Simulation summary

Calculations on KCu2S2 [Pnnm] with DFT-r2SCAN yield a magnetization M of 0.0 μB per atom.

Calculations on BaSrTi2O6 [P63/mmc] with DFT-r2SCAN yield a mass per unit volume of 5.27 g/cc and a cohesion energy of 6.38 eV/atom.

With r2SCAN+rVV10, we obtain for Cs2NaErCl6 [Fm-3m] a mass per unit volume of 3.75 g/cc and a decomposition energy ΔEd (compound minus competing phases) of -31 meV atom⁻¹.

With G0W0 with spin-orbit coupling, we obtain for Na2HgSnS4 [I-4] a calculated VBM–CBM gap of 3.0 eV.

Calculations on TiOF2 [P-6m2] with DFT-r2SCAN yield a volume per atom of 15 Å3/atom.

Calculations on KAuSe [Cmcm] with HSE06, of the electrons alone, at long wavelengths yield a birefringence of 0.496 and an optical refractive index of 2.060.

Measurements on Sb2O2(SO4) (phase not stated) find a density of 4.89 g/cm³ (listed as specific gravity). Calculations on Sb2O2(SO4) [C2/c] with r2SCAN+D4 yield a mass per unit volume of 4.56 g/cc and a decomposition energy ΔEd (compound minus competing phases) of 19 meV atom⁻¹.

Calculations on MoS2 [P6_3/mmc] with r2SCAN+D4 yield a calculated VBM–CBM gap of 1.3 eV.

With DFT-r2SCAN, we obtain for ZrIrBi [F-43m] a static dielectric constant κ of 25.

Experimentally, ZrI2 (P21/m) has a band gap of 0.1 eV (α (β-MoTe2 type), approximate, electrical). Calculations on alpha-ZrI2 with DFT-HSE06 yield a calculated direct gap Eg^dir of 0.74 eV.

Calculations on Mg2Ti3B2O4 [P-6m2] with DFT-r2SCAN yield a calculated VBM–CBM gap of 0.0 eV.

In the lab, Nb3B3C (Cmcm) shows a volume of 10.47 Å³/atom (diffraction). With DFT-r2SCAN, we obtain for Nb3B3C [Cmcm] a volume per atom of 10 Å3/atom.

With DFT-HSE06, we obtain for Cs3Ge3BrCl8 [Amm2] a calculated direct gap Eg^dir of 1.79 eV.

Calculations on RbNbWO6 [Cc] with DFT-r2SCAN yield a formation energy of -2.6 eV/atom.

With DFT-r2SCAN, we obtain for SrCO3 [R3m] a calculated direct gap Eg^dir of 5.35 eV.

With r2SCAN+rVV10, we obtain for TiO(SeO4) [Cc] a formation energy of -1.8 eV/atom.